Computed values

With GGA-PBEsol, we obtain for ordered In0.875Al0.125Sb (space group Pmm2) (under uniaxial strain of -4.5% in the [001] direction) (remark: doubtful) a density of states within about 0.4 eV of the Fermi energy of 0.405 states/eV per atom and a ΔE vs. the undeformed cell of 21.04 meV atom⁻¹. With PET-OMAD-S (machine-learned potential), we obtain for Ag1 Br3 Cl1 Ga1 (space group P1) a frequency of the lowest Γ-point optical mode (negative values denote imaginary frequencies) of 27.51 cm-1. Calculations on Mg2ZnO3 (space group I4/mmm) (+1% biaxial strain in the (100) plane) with GGA-PBEsol yield a c-axis lattice parameter of 12.80 Å, a ρ of 4.661 g/cm³, a mean NN distance of 2.121 Å, a minimum distance from Mg to its nearest neighbors of 2.119 Å, a longest Mg–neighbour distance in the first coordination sphere of 2.130 Å and a strain perpendicular to the (100) plane of -0.560 %. Calculations on HfTa2Pt2S10 (space group C2/m) (+4.5% biaxial strain in the (001) plane) with r²SCAN+D3(BJ) yield a longest Pt–neighbour distance in the first coordination sphere of 2.410 Å and a strain perpendicular to the (001) plane of -4.682 %. With GGA-PBEsol, we obtain for Br1 Cl3 Cs2 Yb1 (space group Cmcm) a bulk modulus B of 21 GPa. With mTASK, we obtain for Ag5Te2Cl (space group C2/m) (on the lattice of Ag5Se2Cl) a hole conductivity effective mass (directional harmonic mean) of 0.445 m0. Calculations on ordered In0.8Ga0.2As0.2Sb0.8 (space group Imm2) (ε_biax = +1.6% in the (001) plane, all other strains zero) with SOGGA (remark: doubtful) yield a ΔE vs. the undeformed cell of 5.043 meV atom⁻¹. With r²SCAN, we obtain for Cd7 S5 Se2 (space group C2/m) (remark: doubtful: it includes the strain energy of another functional's geometry) a formation energy per atom of -0.7 eV per atom. With MACE-MPA-0 (machine-learned potential), we obtain for C5 Si4 Ti1 (space group R3m) a Hill shear modulus of 115.1 GPa, a Hill-averaged Young's modulus of 290.0 GPa, an elastic tensor component C11 of 385.0 GPa, an elastic tensor component C12 of 132.2 GPa, an elastic tensor component C13 of 97.53 GPa and an elastic tensor component C33 of 385.3 GPa. With GGA-PBEsol, we obtain for ordered Al0.5Ga0.5B2 (space group Immm) a cell volume per atom of 9 A^3/atom. With r²SCAN+D3(BJ), we obtain for C10H8N2S2 (space group P2_1/c) (pressurized to 4.5 GPa) a calculated electronic band gap of 2.5 eV. With GGA-PBEsol, we obtain for Ag1 Al1 O2 (space group R3m) a calculated electronic band gap of 0.0 eV. In the lab, Ag1 Al1 O2 (Pna21) shows an optical gap of 2.8 eV (give or take 0.1, at an unstated temperature, by diffuse reflectance, on a powder). Calculations on Ba2 Bi1 La1 O6 (space group C2/m) with DFT-LDA yield a calculated smallest direct gap of 2.125 eV. Experimentally, Ba2 Bi1 La1 O6 (C2/m) has an optical gap of 1.77 eV (monoclinic double perovskite, powder, diffuse reflectance). Calculations on W3MoO12 (space group Pmm2) (+1% biaxial strain in the (010) plane) with GGA-PBEsol (remark: doubtful) yield a me* of 0.23 m0. Calculations on Al1 Rh7 (space group Fm-3m) with PET-OMat-S (machine-learned potential) yield a formation energy per atom of -0.3 eV per atom. Calculations on Fe3 Ir1 (space group P4/mmm) with HSE yield a density of states within about 0.2 eV of the Fermi energy of 0.228 states/eV per atom, a degree of spin polarisation around EF of -22.14 % and a largest on-site spin moment of 3.163 μ_B.